First-principles data

CoFeGeV (#216), uniaxial ε_[111] = -2.25%, ε⊥ = 0; PBE; net moment: 0.5 μB/atom; vs experiment: unstrained CoFeGeV (alloy, Im-3m): saturation moment per atom 0.4481 μB (100 K, magnetization isotherm to 3 T)
Fe3Ni5PdPt3 (#6), uniaxial ε_[100] = +1.5%, ε⊥ = 0; PBE; mean distance to the nearest neighbour: 2.551 Å; shortest distance from Fe to its first shell of neighbours: 2.487 Å; longest distance from Fe to its first shell of neighbours: 2.867 Å
HfN8Si5 (#6); HSE06@PBE; calculated band gap: 4.2 eV
AlCuPt2 (#119); PET-MAD-S 1.6 (machine-learned potential); energy of formation: -0.6 eV/atom
CaCdGeP2 (#186), -2% uniaxial strain parallel to [11-20]; HSE06; calculated smallest direct gap: 0.378 eV
boron nitride (#187), at 1.5 GPa; LDA; calculated smallest direct gap: 4.240 eV; vs experiment: BN (hexagonal (h-BN), P63/mmc): smallest direct gap 6.4 eV (film, 300 K, photocurrent spectroscopy)
Co5Pd (Amm2), +3% biaxial strain in the (001) plane, other dimensions held; PET-OMat-S (machine-learned potential); energy relative to the unstrained cell: 26.22 meV/atom; mean in-plane stress, positive in tension: 11.24 GPa
CdCl2-type cobalt chloride, uniaxial ε_[11-20] = +1.6%, ε⊥ = 0; rVV10; lowest optical phonon at the zone centre (negative if imaginary): 148.7 cm⁻¹
MgPb6Se7 (#166); PBEsol; volume: 27 Å³/atom
Cl6GaTi (#146); optB88-vdW (remark: doubtful); hole mass (harmonic mean over directions): 2.350 m_e
Ga2SeTe (#164); PBE0; calculated band gap: 1.8 eV; vs experiment: GaTe0.5Se0.5 (alloy, monoclinic, C2/m): band gap 1.8 eV (nanostructure, photoluminescence)
TiSiO4 (F-43m); PBEsol; Poisson's ratio (Hill average): 0.396; longitudinal speed of sound in a polycrystal: 8.946 km/s; transverse speed of sound in a polycrystal: 3.713 km/s; elastic Debye temperature: 457.3 K
Hf3N4Ti (#12), (010) in-plane biaxial strain of +1.5%; PBE; lattice constant a: 10.65 Å; lattice constant b: 3.145 Å; lattice constant c: 5.588 Å; density: 11.51 g/cm³; mean distance to the nearest neighbour: 2.237 Å; shortest distance from Hf to its first shell of neighbours: 2.238 Å
Al2Au3GaS6 (#8); PBEsol; energy of formation: -0.4 eV/atom
Cd5Mg3O8 (#6); PBE; hole mass (harmonic mean over directions): 0.523 m_e
AlGa2InO6 (#8), -1% uniaxial strain parallel to [100]; PBE; mean electron mass: 0.25 m_e
MoSSe (Cm), at 1.5 GPa; PBE+D3(BJ); volume: 18 Å³/atom
Al3N8V3 (#166), (0001) in-plane biaxial strain of -1.5%; PBE; lattice constant a: 5.729 Å; lattice constant c: 14.26 Å; density: 4.250 g/cm³; mean distance to the nearest neighbour: 1.872 Å; shortest distance from N to its first shell of neighbours: 1.828 Å; longest distance from N to its first shell of neighbours: 2.020 Å
C3Si3SnTi (#156); PBEsol; net moment: 0.0 μB/atom
Sn3SiO8 (P2); PBEsol; volume: 11 Å³/atom
Cu5FeSe6 (P3m1), +3% biaxial strain in the (0001) plane; PBEsol; volume: 19 Å³/atom
MoS2Se2W (#8), (100) in-plane biaxial strain of +0.5%; PBE0@PBE; calculated smallest direct gap: 2.285 eV; vs experiment: MoS2Se2W (alloy, P63/mmc): optical gap 1.74 eV (nanostructure, UV-Vis absorbance)
AgAlCaLi (#216), at 7.5 GPa; r2SCAN; density of states within about 0.2 eV of the Fermi level: 0.481 states/eV per atom; mean Fermi velocity: 5.123 10⁵ m/s
P2PbSi (#160); PBE+D3(BJ); energy of formation: 0.1 eV/atom
KLaZr2O6 (Pmma), -0.75% biaxial strain in the (001) plane; PBE (remark: doubtful); mean electron mass: 0.74 m_e
zinc-blende magnesium telluride; PET-OMat-S (machine-learned potential); volume: 35 Å³/atom; vs experiment: MgTe (P63mc): volume 33.00 Å³/atom (diffraction)
SnWO5 (Pmn21); PET-OMat-S (machine-learned potential) (remark: doubtful); lowest optical phonon at the zone centre (negative if imaginary): -28.34 cm⁻¹
Ti2N2O (Cmc21); PBEsol (remark: without LO-TO splitting); top optical phonon: 870 cm-1
PbHfO3 (P4mm); MACE-MPA-0 (machine-learned potential); volume: 15 Å³/atom; vs experiment: PbHfO3 (Pbam): volume 14.12 Å³/atom (diffraction)
zinc-blende ZnS (F-43m), -2% uniaxial strain along [111]; LDA; energy relative to the unstrained cell: 3.360 meV/atom
K2PtF6 (P-3m1); PBE; mean electronic relative permittivity: 2.324; long-wavelength refractive index (mean over directions): 1.524; birefringence (extraordinary less ordinary index): -0.042; vs experiment: refractive index 1.498 (single crystal, least principal value)
silver; WC; density of states within about 0.2 eV of the Fermi level: 0.263 states/eV per atom; mean Fermi velocity: 14.19 10⁵ m/s